Simulation summary

Within r²SCAN, Ti$_{6}$Sr$_{2}$O$_{13}$ (C2/m) is found to have an atomic volume of 12.2 A^3/atom. Experiment gives it a volume of 12.38 Å³/atom (diffraction).

Within HSE06, Y$_{6}$C$_{2}$O$_{2}$N (C2/m) is found to have an atomic volume of 16.6 A^3/atom.

Within r2SCAN+rVV10, from the optical spectrum, Rb$_{2}$Sb$_{3}$Te$_{6}$ (C2/m) (wavelength: 633, thickness: 10) is found to have a free-carrier plasma energy of 1.94 eV.

Within phonons alone in r2SCAN, at 300 K, LaCu2Ge2 (I4/mmm) is found to have an electron mean free path λ at 300 K (r2SCAN, with any SOC correction) of 11.3 nm and a ρ$_{ph}$(300 K) of 14.86 micro-ohm cm.

Within r²SCAN, Au$_{2}$CaO$_{4}$ (I4$_{1}$/a) is found to have a density of 9.09 g/cc, an energy relative to competing phases of -215 meV atom⁻¹ and an E$_{coh}$ per atom of 4.14 eV per atom.

Within r2SCAN+rVV10, Sc$_{4}$Te$_{4}$Se (I4/m) is found to have an enthalpy of formation of -1.50 eV per atom.

Bi$_{2}$SrO$_{6}$ (P$\bar{3}$1m) was studied in Boltzmann equation in r2SCAN+rVV10, where its proportion of κ$_{L}$ due to wave-like phonon tunnelling at 300 K (Boltzmann equation, r2SCAN) equals 2.50 %, its κ$_{L}$,max/κ$_{L}$,min at 300 K (r2SCAN, BTE) equals 1.83, its lattice thermal conductivity along the least conductive direction at 300 K (BTE, r2SCAN) equals 4.16 W/(m·K), its mean phonon Γ/ω at 300 K (r2SCAN BTE) equals 1.27 % and its direction-averaged lattice contribution to the thermal conductivity at 300 K from Boltzmann transport theory at the r2SCAN level equals 6.46 W/(m·K).

Within r2SCAN+rVV10, Rh3InPbS2 (R-3m) is found to have a total magnetic moment per atom of 0.00 μB per atom.

The (010) surface plane of BaKPSe$_{4}$ (Pnma) was studied in r2SCAN+rVV10, where its surface energy σ equals 0.33 J m-2.

RbZnCl3 (Cmc21) was studied in r2SCAN+rVV10, where its bulk elastic modulus equals 15 GPa.

Within r²SCAN, 3C-AlN is found to have a bulk elastic modulus of 210 GPa. Experiment gives AlN (wurtzite, P63mc) a bulk modulus of 209.5 GPa (derived from measured elastic constants).

Within HSEsol, Zn$_{2}$SrO$_{3}$ (Cmc2$_{1}$) is found to have a computed smallest direct gap of 3.29 eV, a density of 5.33 g/cc and an energy relative to competing phases of 20 meV atom⁻¹.

Within Boltzmann equation in r2SCAN+U, Zr$_{2}$CrO$_{6}$ (P$\bar{1}$) is found to have a relative contribution of phonon coherences to the lattice thermal conductivity at 300 K (BTE, r2SCAN+U) of 6.37 % and a mean phonon Γ/ω at 300 K (r2SCAN+U BTE) of 2.53 %.

TaLiCs$_{2}$Te$_{4}$ (Fddd) was studied in HSE06, where its computed E$_{g}$ equals 2.08 eV.

ScLiSiO$_{4}$ (Pnma) was studied in r²SCAN, where its a-axis lattice thermal conductivity at 300 K (r2SCAN, phonon BTE) equals 3.99 W/(m·K), its lattice thermal cond. κ$_{latt}$ ∥ b (T = 300 K, r2SCAN, Boltzmann eq.) equals 5.47 W/(m·K), its c-axis lattice thermal conductivity at 300 K from the Boltzmann transport equation with r2SCAN equals 4.94 W/(m·K), its phonon mean free path at 50% cumulative lattice thermal conductivity at 300 K (BTE, r2SCAN) equals 25.4 nm, its mean κ$_{lat}$ at 300 K with no phonon–isotope scattering (r2SCAN phonon BTE) equals 4.83 W/(m·K) and its 4ph scattering rate Γ$_{4ph}$ normalised by the total rate for heat-carrying modes at 300 K (BTE with r2SCAN force constants) equals 10.5 %.

WSc$_{2}$O$_{6}$ (P4$_{2}$/mnm) was studied in r²SCAN, where its enthalpy of formation equals -3.20 eV per atom.